Calculated properties

AgAl3Co (R3m)
functional: DFT (PBE)
D_calc: 5.373 g/cm³
a-axis length: 2.839 Å
average Co-site bond length (12 nearest neighbors): 2.715 Å

NbSnS4 (P3m1)
functional: PBE+D3(BJ)
D_calc: 4.556 g/cm³
average nearest-neighbor distance ⟨d_NN⟩: 2.520 Å
a-axis length: 3.502 Å
length of lattice vector c: 11.66 Å
average Nb-site bond length (6 nearest neighbors): 2.501 Å

LiPb (P-6m2)
functional: DFT (PBEsol)
D_calc: 7.751 g/cm³
average nearest-neighbor distance ⟨d_NN⟩: 3.021 Å
a-axis length: 3.394 Å
length of lattice vector c: 4.598 Å
average Li-site bond length (12 nearest neighbors): 3.208 Å

Al4P2AsSb (R3m)
functional: DFT (PBE)
D_calc: 3.215 g/cm³
average nearest-neighbor distance ⟨d_NN⟩: 2.439 Å
a-axis length: 4.054 Å
length of lattice vector c: 39.90 Å
average Al-site bond length (4 nearest neighbors): 2.490 Å

AlBN4Y2 (Pmm2)
functional: DFT (PBE)
D_calc: 4.464 g/cm³
average nearest-neighbor distance ⟨d_NN⟩: 1.848 Å
a-axis length: 3.315 Å
b-axis length: 4.878 Å
length of lattice vector c: 6.249 Å
average B-site bond length (3 nearest neighbors): 1.733 Å

zinc-blende GaAs (F-43m), -1% biaxial strain in the (001) plane
functional: DFT (PBE)
D_calc: 5.064 g/cm³
average nearest-neighbor distance ⟨d_NN⟩: 2.488 Å
minimum distance from As to its nearest neighbors: 2.488 Å
maximum first-shell As–neighbour separation r_max: 2.488 Å
strain component in the direction normal to (001): 0.870 %
experimental value: unstrained GaAs (zincblende, F-43m): density 5.32 g/cm³ (300 K)

ordered Sn0.375Ge0.625 (P-43m)
functional: DFT (PBEsol)
D_calc: 5.509 g/cm³
average nearest-neighbor distance ⟨d_NN⟩: 2.555 Å
a-axis length: 6.007 Å
average Sn-site bond length (4 nearest neighbors): 2.634 Å

TiSi3O8 (C2)
functional: DFT (PBEsol)
D_calc: 2.067 g/cm³
average nearest-neighbor distance ⟨d_NN⟩: 1.635 Å
a-axis length: 7.474 Å
b-axis length: 7.515 Å
length of lattice vector c: 7.442 Å
β (conventional cell): 90.17 °

half-Heusler MnPdSb
functional: DFT (PBE)
D_calc: 7.823 g/cm³
average nearest-neighbor distance ⟨d_NN⟩: 2.692 Å
a-axis length: 6.218 Å
average Pd-site bond length (8 nearest neighbors): 2.692 Å
experimental value: a = 6.285 Å

Al3BP4 (P-43m)
functional: DFT (PBE)
D_calc: 2.440 g/cm³
average nearest-neighbor distance ⟨d_NN⟩: 2.178 Å
a-axis length: 5.275 Å
average P-site bond length (first coordination sphere): 2.064 Å

CsAlO2 (Fd-3m)
functional: DFT (PBE)
D_calc: 4.603 g/cm³
average nearest-neighbor distance ⟨d_NN⟩: 2.185 Å
a-axis length: 8.212 Å
average Cs-site bond length (20 nearest neighbors): 3.465 Å
experimental value: a = 8.098 Å (diffraction)

CsKPtCl3Br3 (R3m)
functional: DFT (PBE)
D_calc: 3.954 g/cm³
average nearest-neighbor distance ⟨d_NN⟩: 2.684 Å
a-axis length: 7.484 Å
length of lattice vector c: 18.52 Å
average K-site bond length (12 nearest neighbors): 3.771 Å

TaWMo2Si8 (I-4m2)
functional: DFT (PBE)
D_calc: 7.761 g/cm³
average nearest-neighbor distance ⟨d_NN⟩: 2.639 Å
a-axis length: 4.580 Å
length of lattice vector c: 15.94 Å
average Ta-site bond length (10 nearest neighbors): 2.655 Å

GeMnO3 (R-3)
functional: rev-vdW-DF2
D_calc: 4.450 g/cm³
average nearest-neighbor distance ⟨d_NN⟩: 1.908 Å
a-axis length: 4.854 Å
length of lattice vector c: 19.26 Å
average Mn-site bond length (6 nearest neighbors): 1.896 Å
experimental value: GeMnO3 (orthopyroxene, Pbca): density 4.777 g/cm³ (calculated from lattice constants, X-ray diffraction)

Au5Ni4Sn3 (P3m1)
functional: DFT (PBEsol)
D_calc: 13.65 g/cm³
average nearest-neighbor distance ⟨d_NN⟩: 2.630 Å
a-axis length: 4.345 Å
length of lattice vector c: 11.73 Å
average Au-site bond length (first coordination sphere): 2.942 Å

ordered Mo0.25W0.75 (P2/m)
functional: DFT (PBE)
D_calc: 16.71 g/cm³
average nearest-neighbor distance ⟨d_NN⟩: 2.752 Å
a-axis length: 2.754 Å
b-axis length: 4.497 Å
length of lattice vector c: 5.275 Å
β (conventional cell): 100.0 °

Na2Bi2O3Se (Imm2)
functional: DFT (PBE)
D_calc: 5.695 g/cm³
average nearest-neighbor distance ⟨d_NN⟩: 2.382 Å
a-axis length: 4.740 Å
b-axis length: 4.761 Å
length of lattice vector c: 15.27 Å
average O-site bond length (6 nearest neighbors): 2.502 Å

C3Ta2Zr (C2/m), ordering with C2/m symmetry, 44% of pairs unlike
functional: DFT (PBEsol)
D_calc: 11.79 g/cm³
average nearest-neighbor distance ⟨d_NN⟩: 2.233 Å
a-axis length: 16.55 Å
b-axis length: 3.189 Å
length of lattice vector c: 5.535 Å
β (conventional cell): 109.4 °

AlLa2O6Sc (P4/mmm)
functional: DFT (PBEsol)
D_calc: 6.222 g/cm³
average nearest-neighbor distance ⟨d_NN⟩: 2.067 Å
a-axis length: 3.925 Å
length of lattice vector c: 7.720 Å
average Sc-site bond length (6 nearest neighbors): 1.991 Å

AgCuGa2O4 (P-6m2)
functional: DFT (PBEsol)
D_calc: 6.816 g/cm³
average nearest-neighbor distance ⟨d_NN⟩: 1.948 Å
a-axis length: 2.978 Å
length of lattice vector c: 11.89 Å
average Ag-site bond length (2 nearest neighbors): 2.084 Å

TiO2 (P6222)
functional: DFT (PBEsol)
D_calc: 2.240 g/cm³
average nearest-neighbor distance ⟨d_NN⟩: 1.810 Å
a-axis length: 5.715 Å
length of lattice vector c: 6.279 Å
minimum distance from Ti to any other atom: 1.810 Å
experimental value: TiO2 (tetragonal): density 4.24 g/cm³ (X-ray)

Se2TaTe2W (P-6m2)
functional: PBE+D3(BJ)
D_calc: 9.640 g/cm³
average nearest-neighbor distance ⟨d_NN⟩: 2.668 Å
a-axis length: 3.386 Å
length of lattice vector c: 13.49 Å
average W-site bond length (6 nearest neighbors): 2.556 Å

Ge3Si2Sn (C2221)
functional: DFT (PBEsol)
D_calc: 4.626 g/cm³
average nearest-neighbor distance ⟨d_NN⟩: 2.444 Å
a-axis length: 5.742 Å
b-axis length: 17.14 Å
length of lattice vector c: 5.730 Å

GaPb (P63/mmc)
functional: DFT (PBEsol)
D_calc: 8.862 g/cm³
average Ga-site bond length (8 nearest neighbors): 2.947 Å